Computed values

Crystal; Space group; System; Theory; Calculated E_g [eV]; measured
Ta3NaK2O9; P-3m1; (0001)-plane biaxial strain: -2.4%; MVS; 2.92; -
SnAg2SbSe4; P2/m; (001)-plane biaxial strain: -2.4%; v2-sregTM; 0.00; -
SnF4; C2/c; -; LDA; 2.29; -
CrVAs2; Pmc21; -; HSE06; 0.00; -
Sn4CuPd; P4/mmm; +1.5% [001] uniaxial strain, lateral dimensions fixed; PBEsol; 0.00; -
delafossite AlAgO2; R-3m; uniaxially strained by +1.5% along [11-20]; HSE06; 2.87; unstrained AlAgO2 (3-layer polytype, R-3m): band gap 3.2 eV (powder, diffuse reflectance)
Sr3Mg2P4; C2/m; -; PBEsol; 0.00; -
PtSSe; P63mc; in the unit cell of HfSSe; LDA; 0.80; -
ordered BiSbS0.5Te2.5; P2/m; under biaxial strain of +1.5% in the (001) plane, other dimensions fixed; HSE06+D3; 0.49; -
NbSn2S6; C2/m; +3% uniaxial strain along [001]; N12-SX; 0.00; -
Nb4GaS8; F-43m; -; TM; 0.00; band gap 0.13 eV (cubic lacunar spinel, single crystal, 300 K, infrared reflectivity)
TaBa3Se6; C2/m; -; HSE06; 0.00; -
PtSn2HfS8; P2/m; -; SCAN; 1.23; -
ordered Y3Au2Al0.5Ga0.5; Pmmm; -; HSE06; 0.00; -
Ti3SeTe5; P3m1; under +1.5% shear between [1-100] and [11-20]; LDA; 0.00; -
Y2ScInN4; Pmm2; -; evGW0@r2SCAN; 1.70; -
Ti2Se; P63/mmc; -; HSE06; 0.00; -
Sc4BiSe3; Cmmm; -; HSEsol; 0.00; -
PbCu2Se2Te; Imm2; -; HSE06; 0.00; -
Pd7Mo; I4/mmm; (100)-plane biaxial strain: -1.5%; r2SCAN+SOC; 0.00; -
Zn5MgS6; C222; -; M05; 4.46; -
SnTa3C; Cmcm; -; PBEsol; 0.00; -
Al4CuZnO8; F-43m; -; r2SCAN; 0.00; -
Mn4HfSc5; P4/mmm; -; optB86b-vdW+SOC; 0.00; -